DFT results

With PET-OMat-S (machine-learned potential), we obtain for Ag3 Al6 Nb4 Si3 (#25) a V/N of 16 Å³/atom. Experimentally, WS2 (R3m) has a volume of 17.74 Å³/atom (diffraction). With PET-OMat-S+D3(BJ) (machine-learned potential), we obtain for 3R-WS2 a V/N of 18 Å³/atom. In experiments on NiBr2 (R-3m), the volume is 24.21 Å³/atom (diffraction). Calculations on NiBr2 (R-3m) with PET-OMat-S+D3(BJ) (machine-learned potential) yield a V/N of 23 Å³/atom. With DFT (PBEsol), we obtain for Hf1 O8 Sn1 Ti2 (#44) a V/N of 11 Å³/atom. Calculations on Al1 Ga1 O3 (#148) with DFT (PBE) yield a V/N of 9 Å³/atom. Calculations on Mg1 Sc1 (#123) with PET-MAD-S 1.6 (machine-learned potential) yield a V/N of 23 Å³/atom. Calculations on ScVAs2Cl2 (Pm) with PBE+D3(BJ) yield a V/N of 21 Å³/atom. With PET-OMAD-S+D3(BJ) (machine-learned potential), we obtain for Al2 As1 Sb1 (#31) a V/N of 25 Å³/atom. Calculations on F2 O4 Sb1 Ta1 (#121) with DFT (PBEsol) yield a V/N of 15 Å³/atom. With PET-OMat-S (machine-learned potential), we obtain for MgCdGe2As4 (I-4) a V/N of 26 Å³/atom. Measurements on MgI2 (P-3m1) find a volume of 34.18 Å³/atom (150 K, diffraction). Calculations on CdI2-type MgI2 (#164) with DFT-LDA yield a V/N of 33 Å³/atom. In the lab, Co1 F4 Li1 (P21/c) shows a volume of 10.65 Å³/atom (diffraction). Calculations on Co1 F4 Li1 (#14) with DFT (PBE) (remark: not the ground state) yield a V/N of 11 Å³/atom. Measurements on Nb1 Sb2 (C2/m) find a volume of 22.25 Å³/atom (130 K, diffraction). Calculations on Nb1 Sb2 (#12) with DFT (PBEsol) yield a V/N of 22 Å³/atom. With DFT-LDA, we obtain for O7 Sc1 Si2 Y1 (#5) a V/N of 12 Å³/atom. With DFT (PBEsol), we obtain for Ti4Co3IrSb4 (P-43m) a V/N of 17 Å³/atom. With revTPSS, we obtain for zinc-blende GaSb a V/N of 29 Å³/atom. With DFT (PBEsol), we obtain for Cl6 Cs2 Li1 Sb1 (#123) a V/N of 29 Å³/atom. Calculations on Al1 N2 Sc1 (#8) with DFT (PBEsol) yield a V/N of 12 Å³/atom. With PET-OMat-S (machine-learned potential), we obtain for Y3TlZnAsP3 (R3m) a V/N of 31 Å³/atom. With MACE-MPA-0 (machine-learned potential), we obtain for Ge2 Ir1 Pt1 (#31) a V/N of 16 Å³/atom. With DFT (PBEsol), we obtain for Cs2SnPbCl6 (P4/mmm) a V/N of 34 Å³/atom. Calculations on Ge1 Si1 Ti1 (#13) with DFT (PBEsol) yield a V/N of 15 Å³/atom. When CaMnBi2 (P4/nmm) is measured, the volume is 28.05 Å³/atom (diffraction). With PET-OMat-S (machine-learned potential), we obtain for CaMnBi2 (P4/nmm) (remark: not the ground state) a V/N of 28 Å³/atom. Experiment gives GeO2 (P3221) a volume of 13.53 Å³/atom (diffraction). Calculations on alpha-quartz GeO2 (P3221) with DFT (PBEsol) yield a V/N of 14 Å³/atom. With SevenNet-l3i5 (machine-learned potential), we obtain for As1 P1 Ta2 (#44) a V/N of 17 Å³/atom. With DFT (PBE), we obtain for Hg4 Se1 Te3 (#8) a V/N of 35 Å³/atom. In the lab, Nb (Im-3m) shows a volume of 18.56 Å³/atom (diffraction). Calculations on body-centered cubic Nb with DFT (PBEsol) yield a V/N of 17 Å³/atom. Calculations on As3 P1 (#166) with r2SCAN+D3(BJ) yield a V/N of 21 Å³/atom. Calculations on Al2 As3 Ga1 (#156) with PET-OMAD-S+D3(BJ) (machine-learned potential) yield a V/N of 22 Å³/atom. Calculations on Ag2 Mo3 (#12) with PET-OMAD-S (machine-learned potential) yield a V/N of 16 Å³/atom. Calculations on Cd1 Hg5 S6 (#157) with PET-OMat-S+D3(BJ) (machine-learned potential) yield a V/N of 26 Å³/atom. With DFT (PBE), we obtain for Cd2AsCl (P3m1) a V/N of 31 Å³/atom.